Simulation summary

orthorhombic GeNi2 (010) (Pnma), 3.8 Å thin film
functional: PBEsol
surface energy: 1.84 J/m2

monoclinic MgO3Sn2 (010) (P2_1/m), 4.0 Å thin film
functional: PBE0@PBE
ionization potential: 5.97 eV

triclinic AgBa2Cu2NaO4 (P-1), neutral Ag on the Ba site, 30-atom simulation cell, with respect to the elemental phases
functional: r2SCAN
remark: doubtful: it includes the strain energy of another functional's geometry
formation energy: 5.81 eV

zinc-blende AlP (F-43m), (110) surface, 7.7 Å film
functional: PBEsol
mean distance to the nearest neighbour: 2.334 Å
distance between the film's outermost nuclei: 6.203 Å
shortest distance between two atoms: 2.326 Å

tetragonal BaNiS2 (100) (P4/nmm), 8.7 Å thin film
functional: PBE
remark: doubtful
density of states within about 0.2 eV of the Fermi level: 0.767 states/eV per atom

Pt5S2Se8 (P-3m1)
functional: PBE+D3(BJ)
density of states within about 0.4 eV of the Fermi level: 0.237 states/eV per atom

Cu3Au-type Pt3V (111), 4.5 Å thin film
functional: BLYP
density of states within about 0.2 eV of the Fermi level: 1.052 states/eV per atom
spin polarisation near the Fermi level: 29.15 %
largest spin moment on one atom: 0.638 μB

orthorhombic ordered Ge0.5Sn0.5O2 (Cmmm)
functional: PBEsol
volume: 11.2 Å³/atom

trigonal Cd3S2Te (11-20) (P-3m1), 4.0 Å thin film
functional: PBE
theoretical band gap: 2.01 eV

TiHfCN (P4/mmm), (110) surface, 8.9 Å film
functional: PBEsol
mean distance to the nearest neighbour: 2.129 Å
distance between the film's outermost nuclei: 6.779 Å
shortest distance between two atoms: 1.998 Å

tetragonal AgAl (001) (I4_1/amd), 12.5 Å thin film
functional: WC
theoretical band gap: 0.00 eV

monoclinic Fe4Ni (100) (C2/m), 17.5 Å thin film
functional: MEAM (force field)
surface energy: 2.34 J/m2

triclinic ordered AlP0.75Sb0.25 (P1), Ge-on-P substitution (site 2 of 3), 1-in-12 replacement
functional: PBEsol
substitution energy: 1.83 eV

C54 Si2Ti (100), 6.0 Å thin film
functional: PBE
density of states within about 0.2 eV of the Fermi level: 0.708 states/eV per atom

orthorhombic ordered Hf0.5Zr0.5Si (Pmc2_1)
functional: PBE
formation energy: -0.88 eV/atom

monoclinic ordered Mo0.5W0.5Se2 (C2/m), 2D form, 1L
functional: PBE+D3(BJ)
ionization potential: 5.17 eV

hexagonal BN (P-6m2), 2D form, 1L
functional: revPBE
remark: doubtful: it includes the strain energy of another functional's geometry
formation energy: -1.16 eV/atom

rhombohedral ordered Na0.5Li0.5TaO3 (R3)
functional: rSCAN
remark: doubtful: it includes the strain energy of another functional's geometry
formation energy: -2.90 eV/atom

monoclinic HfO2 (P21/c)
functional: PBEsol
lattice constant a: 5.077 Å
lattice constant b: 5.157 Å
lattice constant c: 5.245 Å
density: 10.33 g/cm³
mean distance to the nearest neighbour: 2.065 Å
β of the conventional cell: 99.65 °
expt.: a = 5.117, b = 5.175, c = 5.291 Å (on the paper's own axes), density = 10050 kg/m³ (monoclinic)

rhombohedral Co5Ge4La4Mn3 (R3m)
functional: LDA
density of states within about 0.4 eV of the Fermi level: 0.875 states/eV per atom
spin polarisation near the Fermi level: -2.24 %
largest spin moment on one atom: 1.711 μB
energy of mixing from LaCo2Ge and LaMn2Ge in the R-3m structure: 20.38 meV/atom

InGa2Al2Sb4As (Cm)
functional: LDA
hole mass (harmonic mean over directions): 0.077 m_e
energy of mixing from InGa2Al2Sb5 and InGa2Al2As5 in the Cm structure: 18.66 meV/atom

filled skutterudite LaOs4P12 (Im-3), Te-on-P substitution, 1-in-24 replacement
functional: PBEsol
remark: doubtful
density of states within about 0.4 eV of the Fermi level: 0.129 states/eV per atom

HfZrCN (P3m1)
functional: PBE
lattice constant a: 3.218 Å
lattice constant c: 5.540 Å
density: 9.882 g/cm³
mean distance to the nearest neighbour: 2.306 Å
mean distance from Hf to its 6 nearest neighbours: 2.308 Å

Cl4Cr3O4V, 2D form
functional: PBE
magnetic moment: 0.92 μB/atom

monoclinic Al5N6Sc (C2/m)
functional: r2SCAN
shortest distance between two atoms: 1.971 Å

Mn2Zr Laves phase
functional: LDA
remark: doubtful: it includes the strain energy of another functional's geometry
formation energy: -0.23 eV/atom
expt.: formation enthalpy = -74.1 kJ/mol (powder, high-temperature direct synthesis calorimetry)

zinc-blende Si0.5Ge0.5 (110) (F-43m), hydrogen-terminated film, 3.9 Å thick
functional: WC
electron affinity: 2.71 eV

NbMoSe2Te2 (P-6m2), Ta substituting for Nb, 1 in 4
functional: PBE
remark: doubtful
density of states within about 0.4 eV of the Fermi level: 0.429 states/eV per atom

tetragonal YOCl (P4/nmm), (100) surface, 9.8 Å film
functional: PBEsol
surface energy: 0.94 J/m2

δ-H2Ti (110), 6.2 Å thin film
functional: RPBE
remark: doubtful: it includes the strain energy of another functional's geometry
surface energy: 1.56 J/m2

wurtzite CdSe (P63mc)
functional: MACE-MPA-0 (machine-learned potential)
volume: 30.3 Å³/atom
expt.: volume = 28.05 Å³/atom (diffraction)

rhombohedral BiGeInTe4 (R3m), 2D form, 1L
functional: rVV10
remark: doubtful
electron affinity: 4.71 eV